DFT results

According to PW91, Na₈TiSn₃O₁₂ in C2 (remark: doubtful: it includes the strain energy of another functional's geometry) has a ΔHf of -1.95 eV atom⁻¹.
At the PBE+D3(BJ) level, Bi₄AsTe₃SeBr in Cm shows a ΔHf of -0.25 eV atom⁻¹.
According to revPBE, rutile hafnium(IV) oxide (remark: doubtful: it includes the strain energy of another functional's geometry) has a ΔHf of -3.38 eV atom⁻¹. As measured, HfO2 (phase not stated) has a formation enthalpy of -271.5 kcal/mol, or -3.924 eV/atom (298 K).
At the PET-OMat-S (machine-learned potential) level, carborundum (SiC) in Ama2 shows a ΔHf of 0.70 eV atom⁻¹. When SiC (phase not stated) is measured, the formation enthalpy is -65.3 kJ/mol (298 K).
According to SevenNet-0 (machine-learned potential), NaLiTaNbO₆ in R3 has a ΔHf of -2.57 eV atom⁻¹.
At the PBE+D3(BJ) level, CsAgO in I4/mmm shows a ΔHf of -0.87 eV atom⁻¹.
According to GGA-PBEsol, VN in F-43m (remark: doubtful: it includes the strain energy of another functional's geometry) has a ΔHf of -1.00 eV atom⁻¹. In experiments on VN (Fm-3m), the formation enthalpy is -217.2 kJ/mol (298 K).
At the PBEsol+D3 level, a 2D slab of ordered GaTe₀.₅Se₀.₅ in R3m (1L nanosheet) shows a ΔHf of -0.35 eV atom⁻¹.
At the r²SCAN level, Sr2PdO3 in Immm shows a ΔHf of -2.32 eV atom⁻¹.
At the GGA-PBE level, PdPt2Ni in Pmmm shows a ΔHf of -0.04 eV atom⁻¹.
At the PBE+D3(BJ) level, YTaBr8 in P2 shows a ΔHf of -1.49 eV atom⁻¹.
According to DFT-LDA, In₃PSb₂ in Imm2 (remark: doubtful: it includes the strain energy of another functional's geometry) has a ΔHf of -0.12 eV atom⁻¹.
At the SevenNet-0 (machine-learned potential) level, KScHf₂O₆ in Pmm2 shows a ΔHf of -3.15 eV atom⁻¹.
At the WC level, Cu2Sb in P4/nmm (remark: doubtful: it includes the strain energy of another functional's geometry) shows a ΔHf of 0.03 eV atom⁻¹. Measurements on Cu2Sb (P4/nmm) find a formation enthalpy of -12 kJ/mol (thermochemical compilation).
According to PET-MAD-S 1.6 (machine-learned potential), a sheet of Pt3Se4Te2 in P3m1 (1 layer) (remark: doubtful: it includes the strain energy of another functional's geometry) has a ΔHf of -0.40 eV atom⁻¹.
At the GGA-PBE level, distrontium copper trioxide (Sr₂CuO₃) in Immm shows a ΔHf of -2.09 eV atom⁻¹.
At the PET-OMat-S (machine-learned potential) level, roquesite (copper indium disulfide) shows a ΔHf of -0.49 eV atom⁻¹. When it is measured, the formation enthalpy is -222 kJ/mol (give or take 0.034, from 902 to 1,110 K, by Knudsen-cell mass spectrometry).
At the DFT-LDA level, β-gallium monoselenide in P6₃/mmc shows a ΔHf of -0.55 eV atom⁻¹. Experiment gives GaSe (phase not stated) a formation enthalpy of -146.4 kJ/mol (298 K).
At the MACE-MPA-0 (machine-learned potential) level, BaGeO3 in P212121 shows a ΔHf of -2.44 eV atom⁻¹.
According to DFT-LDA, PtPdGeSi in Pmn2₁ (remark: doubtful: it includes the strain energy of another functional's geometry) has a ΔHf of -0.61 eV atom⁻¹.
At the r2SCAN+rVV10 level, In6P3SbAs2 in P31m shows a ΔHf of -0.30 eV atom⁻¹.
According to SCAN, LaOF in F-43m (remark: doubtful: it includes the strain energy of another functional's geometry) has a ΔHf of -4.20 eV atom⁻¹. As measured, LaOF (R-3m) has a formation enthalpy of -1211 kJ/mol (powder, 298 K, oxide melt drop solution calorimetry).
According to PET-OMat-S (machine-learned potential), RuCoSi₂ in P2₁ has a ΔHf of -0.59 eV atom⁻¹.
At the GGA-PBEsol level, Heusler LiPd₂Ga shows a ΔHf of -0.70 eV atom⁻¹.
According to r²SCAN, brookite TiO2 in Pbca (remark: doubtful: it includes the strain energy of another functional's geometry) has a ΔHf of -3.37 eV atom⁻¹. In experiments on it, the formation enthalpy is -941.8 kJ/mol (brookite, 298 K).
According to PET-OMAD-S (machine-learned potential), B₄Sb₃As in P4̄3m has a ΔHf of 0.30 eV atom⁻¹.
At the revPBE level, Co₄HfZrSi₄ in Cmmm shows a ΔHf of -0.74 eV atom⁻¹.
At the r²SCAN level, Cs₂Pd₂PtSe₄ in Fmmm shows a ΔHf of -0.87 eV atom⁻¹.
According to DFT-LDA, NbSTe in R3m (remark: doubtful: it includes the strain energy of another functional's geometry) has a ΔHf of -0.79 eV atom⁻¹.
According to GGA-PBE, Hf₂W₃Ti₃Si₈ in Pmm2 has a ΔHf of -0.31 eV atom⁻¹.
At the PET-MAD-S 1.6 (machine-learned potential) level, NbW₂ in I4/mmm shows a ΔHf of -0.03 eV atom⁻¹.
At the GGA-PBEsol level, sodium tetrathioarsenate (Na₃AsS₄) in I4̄3m shows a ΔHf of -0.78 eV atom⁻¹.